Simulation summary

Q: What does PBE give for Rb2MoPAs (space group Immm)?
A: The density of states at the Fermi level is 0.977 states/eV per atom.

Task: estimate the PET-MAD-S 1.6 (machine-learned potential) result for delta1-MoN.
Answer: average volume per atom 10.1 Å3/atom
Experiment gives MoN (P63mc) a volume of 10.01 Å³/atom (diffraction).

Task: estimate the LDA result for MoWSe2Te2 (space group P-6m2, no. 187).
Answer: electron effective mass 0.70 mₑ

Q: What does PBEsol give for Sr3Nb2SnO9 (space group P-3m1, no. 164)?
A: The formation enthalpy is -2.71 eV per atom.

Q: What does PBE+D3(BJ) give for TaSe2 (space group P63/mmc, no. 194)?
A: The average volume per atom is 21.5 Å3/atom.
As measured, TaSe2 (P63/mmc) has a volume of 21.58 Å³/atom (diffraction).

Q: What does PET-OMat-S (machine-learned potential) give for CoCaCr4O8 (space group F-43m, no. 216) (remark: not the ground state)?
A: The average volume per atom is 11.6 Å3/atom.

Q: What does PBE give for W2MoSi6 (space group C2/m, no. 12)?
A: The formation enthalpy is -0.39 eV per atom.

Q: What does PBEsol give for BiSb (space group R3m) (+4.5% uniaxial strain along [0001])?
A: The softest optical mode frequency at q = 0 (negative if unstable) is 98.23 cm⁻¹.

Q: What does PBEsol give for LuMnHg2 (space group P4/mmm) (-1% biaxial strain in the (100) plane)?
A: The average volume per atom is 19.9 Å3/atom.

Q: What does PBEsol give for ScInGaN3 (space group P3m1, no. 156) (-2.4% (10-10) biaxial strain, out-of-plane dimension fixed)?
A: The computed minimum direct band gap is 1.875 eV.

Q: What does PET-OMat-S (machine-learned potential) give for Hg2ZnS3 (space group C2)?
A: The formation enthalpy is -0.30 eV per atom.

Task: estimate the PBE result for a two-dimensional (2D) nanosheet of HfSnSe2Te2 (uniaxial strain of +2% in the sheet plane, transverse to the shortest primitive vector).
Answer: in-plane strain perpendicular to the loading direction -0.522 %

Q: What does r2SCAN give for InBPSb (space group Pmm2, no. 25) (remark: without LO-TO splitting)?
A: The highest phonon wavenumber at q = 0 (without LO–TO splitting) is 755 cm⁻¹.

Task: estimate the PBEsol result for AuCuCoSn (space group P3m1).
Answer: average volume per atom 16.6 Å3/atom

Task: estimate the PET-OMAD-S (machine-learned potential) result for spinel CdAl2Se4.
Answer: polycrystalline longitudinal sound velocity 4.514 km s⁻¹, transverse sound velocity v_t of the polycrystalline aggregate 2.296 km s⁻¹ and Debye temperature Θ_D from the average sound velocity 271.0 K

Q: What does r2SCAN give for MnFePt3Ni3 (space group P-4m2) (-1.5% biaxial strain in the (001) plane)?
A: The net magnetization is 1.31 μB/atom.

Q: What does PBE give for Li2TaAsO6 (space group R3)?
A: The crystal density is 5.634 g/cm³, the average nearest-neighbour interatomic distance is 1.926 Å, the a is 5.106 Å, the cell length c is 14.32 Å and the average nearest-neighbor distance at the 6-coordinate As site is 1.881 Å.

Task: estimate the r2SCAN result for body-centered cubic W.
Answer: bulk modulus 320 GPa
As measured, it has a bulk modulus of 323 GPa.

Q: What does PBEsol give for InGa3O6 (space group R3, no. 146)?
A: The average volume per atom is 10.4 Å3/atom.

Task: estimate the revPBE result for KY3S3TeSe (space group P-6, no. 174).
Answer: electron effective mass 0.65 mₑ

Q: What does PBEsol give for KFeSe2 (space group C2/c, no. 15) (+2% isotropic strain within the (001) plane)?
A: The average volume per atom is 26.5 Å3/atom.

Task: estimate the GW (G0W0 from PBEsol) result for LiAsO3 (space group R3m).
Answer: computed minimum direct band gap 3.321 eV

Task: estimate the SevenNet-l3i5 (machine-learned potential) result for ScTaO4 (space group Pnc2, no. 30) (remark: without LO-TO splitting).
Answer: highest phonon wavenumber at q = 0 (without LO–TO splitting) 812 cm⁻¹

Task: estimate the LDA result for Ga2O3 (space group Ia-3, no. 206).
Answer: computed energy gap 2.40 eV
As measured, Ga2O3 (C2/m) has a band gap of 4.9 eV (bulk).

Task: estimate the PBE result for fluorite-type CoSi2 (-2.25% (111) biaxial strain, out-of-plane dimension fixed).
Answer: DOS near E_F (about ±0.2 eV) 0.333 states/eV per atom, avg. Fermi velocity v_F 7.585 10⁵ m/s, strain energy 18.35 meV atom⁻¹ and ⟨σ_∥⟩ (tension positive) -10.51 GPa

Q: What does HSE06@PBE give for Ba3P6N8O6 (space group P-3) (+4.5% shear strain between [1-100] and [11-20])?
A: The computed minimum direct band gap is 6.032 eV.

Q: What does PBE+rVV10L give for Hf2Pt2S7Se (space group Cm, no. 8)?
A: The computed minimum direct band gap is 0.858 eV.

Task: estimate the LDA result for CdHg2Te3 (space group Cm, no. 8).
Answer: computed energy gap 0.00 eV

Task: estimate the PET-MAD-S 1.6 (machine-learned potential) result for TeMoSe6 (space group P4/mmm, no. 123) (5 GPa).
Answer: average volume per atom 31.1 Å3/atom

Q: What does HSE06 give for MgSnCSe (space group R3m, no. 160)?
A: The computed energy gap is 0.20 eV.

Q: What does PBEsol give for YAl4BN6 (space group P3m1, no. 156)?
A: The directionally averaged hole effective mass (harmonic mean) is 0.736 mₑ.

Q: What does PBEsol give for fluorite-type AuIn2?
A: The average nearest-neighbour interatomic distance is 2.824 Å, the a is 6.523 Å and the average nearest-neighbor distance at the 4-coordinate In site is 2.824 Å.
Measurements on it find a = 6.517 Å (CaF2 type).